Calculated properties

Formula  Symmetry  Case  Method  Result  expt.
SrCuInS3  Cmcm, no. 63  Br replacing S (5-fold site), 1/18 substitution  r²SCAN  cell parameter a 3.919 Å; unit-cell parameter b 12.82 Å; c-axis length 10.18 Å; avg. dopant–NN distance 3.027 Å; per-atom volume change ΔV/V_0 2.208 %  -
zircon (ZrSiO4)  -  S replacing O, 1/32 substitution  HSE06  cell parameter a 6.674 Å; c-axis length 6.007 Å; avg. dopant–NN distance 1.998 Å; per-atom volume change ΔV/V_0 2.415 %  -
Ba3NiO4  R-3c, no. 167  Ti replacing Ni, 1/4 substitution  r²SCAN  cell parameter a 7.867 Å; c-axis length 16.72 Å; average of the 3 shortest interatomic distances from the doping site 1.797 Å; per-atom volume change ΔV/V_0 1.333 %  -
Sc3Pd4Ag  R-3m, no. 166  W replacing Sc (8-fold site), 1/12 substitution  r²SCAN  cell parameter a 4.605 Å; c-axis length 22.43 Å; average of the 8 shortest interatomic distances from the doping site 2.667 Å; per-atom volume change ΔV/V_0 -0.390 %  -
Sr3Sn2O7  Cmcm, no. 63  -  r²SCAN  cell parameter a 20.59 Å; unit-cell parameter b 5.808 Å; c-axis length 5.731 Å  a = 20.688, b = 5.736, c = 5.71 Å (diffraction, on the paper's own axes)
SnSb2Te4  R-3m, no. 166  Zn replacing Sn, 1/4 substitution  r2SCAN+rVV10  cell parameter a 4.315 Å; c-axis length 41.52 Å; average of the 6 shortest interatomic distances from the doping site 2.939 Å; per-atom volume change ΔV/V_0 -2.177 %  -
ordered MoS0.6Se1.4  Cm, no. 8  -  r2SCAN+D3(BJ)  cell parameter a 15.97 Å; unit-cell parameter b 3.264 Å; c-axis length 11.35 Å; calculated density 6.338 g/cm^3; average distance from each atom to its closest neighbor 2.463 Å; lattice angle β of the conventional cell 92.05 degrees  -
NbCl2I2  Immm, no. 71  -  r2SCAN+D3(BJ)  cell parameter a 7.572 Å; unit-cell parameter b 8.202 Å; c-axis length 9.774 Å  -
Pd2B  Pnnm  -  r²SCAN  cell parameter a 4.706 Å; unit-cell parameter b 5.142 Å; c-axis length 3.145 Å  a = 4.692, b = 5.127, c = 3.11 Å (diffraction, on the paper's own axes)
EuTl3  Pm-3m, no. 221  -  PBEsol  cell parameter a 4.759 Å; calculated density 11.79 g/cm^3; average distance from each atom to its closest neighbor 3.365 Å; smallest interatomic separation 3.365 Å  a = 4.718 Å (diffraction)
MgSn2O3  Pmmn, no. 59  -  r2SCAN+D3(BJ)  cell parameter a 3.782 Å; unit-cell parameter b 11.37 Å; c-axis length 4.759 Å  -
Cd6SSe4Te  P1, no. 1  Al replacing Cd (next to 1 S, 2 Se and 1 Te), 1/18 substitution  r²SCAN  cell parameter a 6.149 Å; unit-cell parameter b 7.542 Å; c-axis length 8.714 Å; average of the 4 shortest interatomic distances from the doping site 2.450 Å; per-atom volume change ΔV/V_0 -0.211 %  -
Ta2WGe3Si3  C2, no. 5  Hf replacing Ta, 1/6 substitution  r²SCAN  cell parameter a 4.824 Å; unit-cell parameter b 8.449 Å; c-axis length 6.633 Å; average of the 10 shortest interatomic distances from the doping site 2.759 Å; per-atom volume change ΔV/V_0 1.046 %  -
Mg12In3Bi  P4/mmm, no. 123  Cu replacing Mg (site 1 of 5), 1/24 substitution  r²SCAN  cell parameter a 4.480 Å; c-axis length 17.69 Å; average of the 12 shortest interatomic distances from the doping site 3.043 Å; per-atom volume change ΔV/V_0 -1.833 %  -
RbKAuSb  P2_1/m, no. 11  Ba replacing Rb, 1/8 substitution  r²SCAN  cell parameter a 6.324 Å; unit-cell parameter b 6.628 Å; c-axis length 7.032 Å; average of the 15 shortest interatomic distances from the doping site 3.919 Å; per-atom volume change ΔV/V_0 -1.680 %  -
ordered In0.8Al0.2As0.8Sb0.2  I-4m2, no. 119  Ga replacing Al, 1/5 substitution  r²SCAN  cell parameter a 4.315 Å; c-axis length 30.59 Å; average of the 4 shortest interatomic distances from the doping site 2.521 Å; per-atom volume change ΔV/V_0 0.044 %  -
In5GaP4As2  P-4m2, no. 115  Mg replacing In (next to 2 As and 2 P), 1/10 substitution  r²SCAN  cell parameter a 4.127 Å; c-axis length 17.97 Å; average of the 4 shortest interatomic distances from the doping site 2.562 Å; per-atom volume change ΔV/V_0 -0.588 %  -
La2VIr4Si3  P-4m2, no. 115  Ga replacing Si (5-fold site), 1/9 substitution  r²SCAN  cell parameter a 4.183 Å; c-axis length 10.21 Å; average of the 5 shortest interatomic distances from the doping site 2.534 Å; per-atom volume change ΔV/V_0 0.737 %  -
B2 ruthenium monoaluminide  -  Gd replacing Ru, Gd doping level: 6.25%  PBEsol  cell parameter a 3.008 Å; average of the 8 shortest interatomic distances from the doping site 2.796 Å; per-atom volume change ΔV/V_0 3.303 %  -
A-site-ordered perovskite LaRu4Cu3O12  -  N replacing O, 1/24 substitution  r²SCAN  cell parameter a 7.451 Å; average of the 3 shortest interatomic distances from the doping site 1.869 Å; per-atom volume change ΔV/V_0 0.012 %  -
scheelite-type LuVO4  I41/a  Bi substituting for V, 1 in 4  r²SCAN  cell parameter a 5.062 Å; c-axis length 10.99 Å; average of the 4 shortest interatomic distances from the doping site 1.989 Å; per-atom volume change ΔV/V_0 3.754 %  -
HfSnS2Se2  C2, no. 5  -  r²SCAN  cell parameter a 13.05 Å; unit-cell parameter b 7.494 Å; c-axis length 7.438 Å  -
BaCaCdAs2  Cmc2_1, no. 36  -  HSE06  cell parameter a 4.462 Å; unit-cell parameter b 17.83 Å; c-axis length 7.173 Å; calculated density 5.116 g/cm^3; average distance from each atom to its closest neighbor 2.892 Å; smallest interatomic separation 2.696 Å  -
Sn5Te6  C2/m, no. 12  -  rVV10  cell parameter a 7.696 Å; unit-cell parameter b 4.444 Å; c-axis length 21.89 Å  -